Q: What does MACE-MPA-0 (machine-learned potential) give for tetragonal Ir$_2$InPb (P4/mmm, No. 123)?
A: The softest optical mode frequency at q = 0 (negative if unstable) is 49.43 1/cm.

Task: estimate the r2SCAN result for tetragonal ordered Mg$_{0.2}$Zn$_{0.8}$S (I-4, No. 82).
Answer: V/N 20 Å3/atom

Q: What does PET-MAD-S 1.6 (machine-learned potential) give for tetragonal LaRu$_2$SiAs (I4mm, No. 107) (biaxial ε$_∥$ = +1%, (001) plane)?
A: The V/N is 18 Å3/atom.

Q: What does B1WC give for cubic ScOF (F-43m, No. 216)?
A: The computed energy gap is 6.5 eV.

Q: What does r2SCAN give for tetragonal Y$_2$ZrP$_3$ (I4/mmm, No. 139) (biaxial ε$_∥$ = +1%, (001) plane)?
A: The mean density of states in a window of roughly ±0.2 eV centred on E$_F$ is 0.258 states/eV per atom, the strain energy per atom is 3.523 meV atom⁻¹ and the half-trace of the in-plane stress tensor (compression negative) is 2.592 GPa.

Task: estimate the r2SCAN result for orthorhombic Ta$_3$Pt$_2$ (Fmmm, No. 69).
Answer: V/N 17 Å3/atom

Q: What does PBEsol give for rhombohedral ordered AlAs$_{0.5}$P$_{0.5}$ (R3m, No. 160)?
A: The softest optical mode frequency at q = 0 (negative if unstable) is 61.50 1/cm, the average high-frequency dielectric constant is 8.873, the lattice thermal conductivity at 300 K, averaged over x, y and z is 39.42 W m-1 K-1, the lattice thermal conductivity perpendicular to the c axis at 300 K is 46.26 W m-1 K-1, the orientation-averaged phonon thermal conductivity at 300 K for isotopically pure material is 39.42 W m-1 K-1 and the direction-averaged n(0) is 2.979.

Task: estimate the LDA result for Ta3Mo2Rh (P4/mmm).
Answer: mean density of states in a window of roughly ±0.4 eV centred on E$_F$ 0.670 states/eV per atom

Q: What does PBEsol give for RbK2ScCl6 (R-3) (+1.5% uniaxial strain along [11-20], other dimensions held)?
A: The softest optical mode frequency at q = 0 (negative if unstable) is 55.96 1/cm, the average high-frequency dielectric constant is 2.584 and the direction-averaged n(0) is 1.607.

Task: estimate the DSH+SOC result for orthorhombic YTaN$_2$O (Ima2, No. 46).
Answer: computed direct band gap 2.524 eV
In the lab, YTaN2O (alloy, Pnma) shows a band gap of 2.1 eV (diffuse reflectance).

Task: estimate the HISS result for tetragonal BeZnTe$_2$ (I-42d, No. 122).
Answer: computed direct band gap 3.058 eV, directionally averaged hole effective mass (harmonic mean) 0.272 mₑ, Voigt–Reuss–Hill shear modulus 34.90 GPa, modulus of elasticity (Hill average) 87.02 GPa, elastic constant C$_{11}$ 90.99 GPa and elastic constant C$_{12}$ 41.18 GPa

Task: estimate the r2SCAN result for Rh2AlB2 (I4/mmm).
Answer: intrinsic resistivity at 300 K 37 μΩ·cm

Q: What does r2SCAN give for rhombohedral Bi$_2$ScAlO$_6$ (R3, No. 146) (biaxial ε$_∥$ = +0.75%, (0001) plane)?
A: The a-axis lattice constant is 5.604 Å, the lattice constant c is 13.87 Å, the crystallographic density D$_x$ is 7.734 g cm⁻³, the mean nearest-neighbour distance is 2.013 Å, the smallest first-neighbour distance of aluminum is 1.898 Å and the longest Al bond length in the first coordination shell is 1.985 Å.

Q: What does r2SCAN give for tetragonal Sc$_2$C (I4$_1$/amd, No. 141) (using the Sc$_2$O cell parameters) (remark: doubtful)?
A: The intrinsic resistivity at 300 K is 70 μΩ·cm.

Q: What does PBEsol give for orthorhombic Sc$_4$Se$_3$O$_4$ (Amm2, No. 38)?
A: The softest optical mode frequency at q = 0 (negative if unstable) is 30.70 1/cm.

Q: What does r2SCAN give for monoclinic NaAlSe$_2$ (C2, No. 5) (ε_[010] = +2.4%, uniaxial)?
A: The softest optical mode frequency at q = 0 (negative if unstable) is 49.50 1/cm, the average high-frequency dielectric constant is 2.801 and the direction-averaged n(0) is 1.674.